Simulation summary

Compound & Space group & System & Theory & Remark & Result & experiment \\
\hline
cubic pyrochlore cadmium pyroniobate & - & - & HSEsol & - & calculated smallest valence-to-conduction band separation at the same k-point 4.04 eV; calculated electronic band gap E$_{g}$ with SOC included 3.53 eV; density 6.37 g cm⁻³; decomposition energy (negative if stable) 16 meV atom⁻¹ & density = 6.2 g/cm³ (cubic) \\
AgBiOSe(101) & P4/nmm & - & DFT (r2SCAN) & - & specific surface energy 0.49 J/m^2 & - \\
Ba$_{2}$Ti$_{6}$O$_{13}$ & C2/m & - & DFT (r2SCAN) & - & calculated electronic band gap 0.12 eV & - \\
IrGeAs & P2$_{1}$/c & - & r2SCAN+rVV10 & - & compression modulus 173 GPa & - \\
La3ZnGa2 & P-3m1 & - & DFT (r2SCAN) & - & ΔE$_{f}$ -0.54 eV/atom & - \\
ZnPt$_{3}$O$_{6}$ & Cmmm & - & DFT (r2SCAN) & - & density 11.04 g cm⁻³; decomposition energy (negative if stable) -34 meV atom⁻¹; energy of cohesion 4.38 eV/atom & - \\
LiY$_{2}$Si$_{2}$ & P4/mbm & - & DFT (r2SCAN) & - & compression modulus 71 GPa & - \\
Ag$_{2}$CdGeO$_{4}$ & Pmn2$_{1}$ & - & DFT (r2SCAN) & - & total magnetic moment per atom 0.00 μB per atom & - \\
Pt$_{2}$MnSi & Cmcm & - & DFT (r2SCAN) & - & compression modulus 185 GPa & - \\
Nb7Mo5 & Cmmm & - & DFT (r2SCAN) & - & G 66 GPa; Young's modulus E 180 GPa & - \\
Pt$_{4}$SeS$_{3}$ & P$\bar{4}$m2 & - & r2SCAN+rVV10 & - & largest eigenvalue of κ$_{lat}$ (r2SCAN, phonon BTE, T = 300 K) 49.31 W/(m·K); isotope effect P = κ$_{pure}$/κ$_{nat}$ − 1 on the lattice thermal conductivity at room temperature in vdW-corrected r2SCAN 2.3 % & - \\
Mg4HgS5 & R3m & - & DD-r2SCANH with spin-orbit coupling & - & DD-r²SCANH E$_{g}$(min. direct) − E$_{g}$(fundamental) 0.00 eV & - \\
CsCuSe$_{2}$(10$\bar{2}$) & P2$_{1}$/c & - & DFT (r2SCAN) & - & specific surface energy 0.17 J/m^2 & - \\
ScAlO3 perovskite & Pnma & - & DFT (r2SCAN) & without LO-TO splitting & maximum zone-center phonon frequency (no LO-TO splitting) 730 cm⁻¹ & - \\
Zn$_{5}$TeSe$_{4}$ & I$\bar{4}$m2 & - & G0W0 with spin-orbit coupling & - & calculated electronic band gap 2.22 eV & - \\
Lu$_{6}$Mn$_{23}$(110) & Fm$\bar{3}$m & - & DFT (r2SCAN) & - & specific surface energy 1.68 J/m^2 & - \\
BaSrMgTeO6 & P4/nmm & - & hybrid DFT (HSE06) & - & volume per atom 12.9 Å^3/atom & - \\
AgAl3 & Pmmn & - & DFT (r2SCAN) & - & compression modulus 99 GPa & - \\
SrIn2S4 & Fddd & - & r2SCANh & - & static dielectric constant 9.6 & - \\
Cs$_{2}$HgInBr$_{6}$ & Fm$\bar{3}$m & - & r2SCAN+rVV10 & - & G 11 GPa; Young's modulus E 30 GPa & - \\
Ag$_{3}$Al(11$\bar{2}$3) & R3 & - & DFT (r2SCAN) & - & specific surface energy 1.20 J/m^2 & - \\
Zn4BeS5 & I-4m2 & - & DFT (r2SCAN) & - & G 40 GPa; Young's modulus E 103 GPa & - \\
GaSiTe & R$\bar{3}$m & temperature: 300 & Boltzmann equation in PET-MAD, on a structure that the potential relaxed and DFT didn't & - & κ$_{C}$/(κ$_{P}$ + κ$_{C}$) at room temperature (phonon BTE, ML potential) 0.19 %; 4-phonon scattering normalised by total scattering for heat-transporting modes at room temperature (phonon Boltzmann equation, MLFF) 14.3 %; phonon mean free path at 50% cumulative lattice thermal conductivity at room temperature (BTE, machine-learning potential) 258.1 nm; lattice thermal conductivity κ$_{a}$ at room temperature (Boltzmann transport, ML potential) 41.98 W/(m·K); b-axis lattice thermal conductivity at room temperature (machine-learned interatomic potential, phonon BTE) 41.98 W/(m·K); c-axis phonon thermal conductivity κ$_{ph}$ at room temperature (Boltzmann transport equation, MLFF) 3.08 W/(m·K) & - \\
zinc diarsenide & I4$_{1}$22 & - & hybrid DFT (HSE06) & - & calculated electronic band gap 1.10 eV & ZnAs2 (P21/c): band gap = 1.05 eV (a direct gap, at an unstated temperature, from exciton absorption spectra) \\
Sr5Ta4O15 & P-3m1 & - & DFT (r2SCAN) & - & r2SCAN electronic dielectric constant 4.22 & - \\
indium sulfide & Imm2 & - & hybrid DFT (HSE06) & - & ΔE$_{f}$ -0.65 eV/atom & In2S3 (I41/amd): formation enthalpy = -356 kJ/mol \\
CaSb$_{4}$Te$_{7}$ & P$\bar{3}$m1 & - & r2SCAN+rVV10 & - & volume per atom 32.9 Å^3/atom & - \\
Sr$_{2}$Pd$_{3}$Sb$_{4}$ & I4/mmm & - & DFT (r2SCAN) & - & G 23 GPa; Young's modulus E 60 GPa & - \\
NaCuTe & P4/nmm & - & HSE06+D3 & - & calculated electronic band gap 1.97 eV & - \\
ZrRhIn$_{5}$ & P4/mmm & - & DFT (r2SCAN) & - & ΔE$_{f}$ -0.39 eV/atom & - \\
rubidium ditungstate & P2$_{1}$/c & - & DFT (r2SCAN) & - & density 6.34 g cm⁻³; decomposition energy (negative if stable) -19 meV atom⁻¹; energy of cohesion 5.78 eV/atom & - \\
Mg$_{6}$VO$_{8}$ & Fm$\bar{3}$m & - & DFT (r2SCAN) & - & density 3.64 g cm⁻³; decomposition energy (negative if stable) 27 meV atom⁻¹; energy of cohesion 5.40 eV/atom & - \\